{"compound": "ordered Mg0.5Zn0.5O", "space_group": "Cm, #8", "system": "In_Zn defect, under -1.5% of biaxial strain in the (10-10) plane ({211} on the underlying cubic axes), 1 in 9", "method": "PBE+D3(BJ)", "remark": "doubtful: it includes the strain energy of another functional's geometry", "substitution energy E_sub [eV]": 1.25}
{"compound": "ordered Ta0.5Nb0.5N", "space_group": "Imm2, #44", "system": "(100) facet, 5.9 Å film", "method": "rev-vdW-DF2", "remark": "doubtful: it includes the strain energy of another functional's geometry", "γ_surf [J/m^2]": 3.37}
{"compound": "ordered Mg0.5Cd0.5Al0.5In1.5S4", "space_group": "R3m, #160", "method": "r2SCAN", "average electron effective mass [m_0]": 0.45}
{"compound": "InGaScAlO6", "space_group": "Cm", "method": "PBEsol", "Debye temperature from elastic constants [K]": 527.7}
{"compound": "CsCl-type nickel monoaluminide", "method": "optB86b-vdW", "remark": "doubtful: it includes the strain energy of another functional's geometry", "enthalpy of formation [eV atom⁻¹]": -0.67, "observed": "formation enthalpy = -133 kJ/mol (give or take 0.018, at room temperature, by solution calorimetry)"}
{"compound": "Ge2SnN4", "space_group": "Pm, #6", "method": "PBEsol", "remark": "doubtful", "enthalpy of formation [eV atom⁻¹]": 0.02}
{"compound": "ordered In0.5Ga0.5Se", "space_group": "Cm, #8", "method": "optB86b-vdW", "calculated E_g^dir [eV]": 0.387}
{"compound": "L11 NiCu", "space_group": "R-3m, #166", "system": "(11-20) facet, 7.4 Å film", "method": "optB88-vdW", "calculated bandgap energy [eV]": 0.00}
{"compound": "ordered In0.5Ga0.5P", "space_group": "P3m1, #156", "system": "(11-20) facet, 8.1 Å film", "method": "PBE", "IP [eV]": 5.43}
{"compound": "In2GaPAs2", "space_group": "P3m1, #156", "system": "(11-20) facet, 6.3 Å film", "method": "PBEsol", "remark": "doubtful: it includes the strain energy of another functional's geometry", "γ_surf [J/m^2]": 0.64}
{"compound": "Sb2SSeTe", "space_group": "R3m, #160", "system": "sheet, 3 layers", "method": "LDA", "remark": "doubtful", "E_vac − E_CBM [eV]": 4.89}
{"compound": "Y2O3", "space_group": "R-3c", "system": "(0001) surface, 7.6 Å film", "method": "HSE06", "calculated E_g^dir [eV]": 4.004, "observed": "bulk Y2O3 (cubic, Ia-3): band gap = 5.6 eV"}
{"compound": "ordered Hf0.25Ti0.75NCl", "space_group": "Cmm2, #35", "system": "sheet, 1 layer", "method": "PBE+D3(BJ)", "nearest-neighbor distance averaged over all atoms [Å]": 2.160, "vertical distance between the top and bottom atoms [Å]": 5.330, "cell parameter a [Å]": 6.617, "b-axis length [Å]": 7.948}
{"compound": "cesium vanadium bromide CsVBr3", "space_group": "P63/mmc, #194", "system": "(11-20) facet, 7.5 Å film", "method": "PBE", "remark": "not the ground state", "maximum local spin moment [Bohr magnetons]": 2.718}
{"compound": "W-Mo compound WMo2", "space_group": "I4/mmm, #139", "system": "Nb_W defect, 1 in 9", "method": "PBEsol", "N(E) within ~0.4 eV of E_F [states/eV per atom]": 0.577}
{"compound": "Cs4CdAsP", "space_group": "R3m, #160", "system": "Li_Cd defect, 1 in 4", "method": "PBEsol", "remark": "doubtful", "net μ_spin per cell [Bohr magnetons]": 0.438, "maximum local spin moment [Bohr magnetons]": 0.058}
{"compound": "LAO", "space_group": "Imma, #74", "system": "Bi_La defect, 1 in 8", "method": "HSE06@PBE", "calculated largest energy gap near the Fermi level [eV]": 5.916, "calculated E_LUMO − E_HOMO [eV]": 5.916, "observed": "undoped LaAlO3 (perovskite, R-3c): band gap = 5.6 eV"}
{"compound": "pyrite-type nickel disulfide", "system": "P_S defect, 1 in 16", "method": "r2SCAN", "N(E) within ~0.4 eV of E_F [states/eV per atom]": 0.679}
{"compound": "ordered BiBr0.5ICl1.5", "system": "sheet", "method": "MS2", "remark": "doubtful", "IP [eV]": 7.29}
{"compound": "CoNiSi2", "space_group": "Pmc21", "system": "(010) surface, 11.6 Å film", "method": "PET-OMAD-S (machine-learned potential)", "γ_surf [J/m^2]": 3.29}
{"compound": "ordered Sn0.5Si0.5C", "space_group": "P63mc, #186", "method": "WC", "remark": "doubtful: it includes the strain energy of another functional's geometry", "enthalpy of formation [eV atom⁻¹]": 0.40}
{"compound": "In-Sn compound In2Sn", "system": "(001) film, about 7 Å thick ({110} on the underlying tetragonal axes), with Cd for the outermost In", "method": "PBEsol", "N(E) within ~0.2 eV of E_F [states/eV per atom]": 0.532}
{"compound": "cubic indium(III) phosphide", "space_group": "F-43m, #216", "method": "PBE+D3", "B_0 [GPa]": 61, "observed": "bulk modulus = 72.5 GPa"}
{"compound": "CdZn3S4", "space_group": "P3m1", "system": "neutral Cd vacancy, 32-atom cell, from the pure elements", "method": "PBE", "remark": "doubtful: it includes the strain energy of another functional's geometry", "formation energy E_f [eV]": 2.98}
{"compound": "V-Pt-Ni compound VPtNi", "space_group": "Imm2, #44", "system": "(110) facet, 6.5 Å film", "method": "PBE", "N(E) within ~0.2 eV of E_F [states/eV per atom]": 0.899}
{"compound": "LiC6", "space_group": "P6/mmm", "system": "(10-10) surface, 7.5 Å film", "method": "rSCAN", "remark": "doubtful: it includes the strain energy of another functional's geometry", "γ_surf [J/m^2]": 3.88}
{"compound": "ordered Mg0.5Zn0.5H2O2", "space_group": "P2/m, #10", "method": "PBE+D3(BJ)", "mean interlayer spacing ⟨d⟩ [Å]": 4.571}
{"compound": "palladium(II) selenide", "space_group": "P63/mmc, #194", "system": "(10-10) facet, 6.6 Å film", "method": "MACE-MPA-0 (machine-learned potential)", "γ_surf [J/m^2]": 0.35}
{"compound": "Ti-Nb compound TiNb", "space_group": "I41/amd, #141", "system": "(110) facet, 9.1 Å film", "method": "MACE-MPA-0 (machine-learned potential)", "γ_surf [J/m^2]": 1.73}
{"compound": "ordered NbS1.5Se0.5", "space_group": "P-6m2, #187", "system": "V_Nb⁰ defect (site 1 of 3), 36-atom cell", "method": "PBE+D3(BJ)", "avg. 1NN radial relaxation around the defect (+ outward, − inward) [Å]": -0.090, "maximum atomic displacement in the host lattice [Å]": 0.090}
{"compound": "ordered Sn0.1Ge0.2Si0.7", "space_group": "Cm, #8", "system": "V_Ge⁰ defect (next to 4 Si), 30-atom cell", "method": "HSEsol", "remark": "doubtful: the moment doesn't fit the electron count, so bands are partly filled on this k-mesh", "calculated E_LUMO − E_HOMO [eV]": 0.000, "net μ_spin per cell [Bohr magnetons]": 0.988, "maximum local spin moment [Bohr magnetons]": 0.068}
{"compound": "LuTlPI", "space_group": "R3m", "system": "sheet, 3 layers", "method": "rev-vdW-DF2", "nearest-neighbor distance averaged over all atoms [Å]": 2.862, "vertical distance between the top and bottom atoms [Å]": 22.37, "mean interlayer spacing ⟨d⟩ [Å]": 8.587}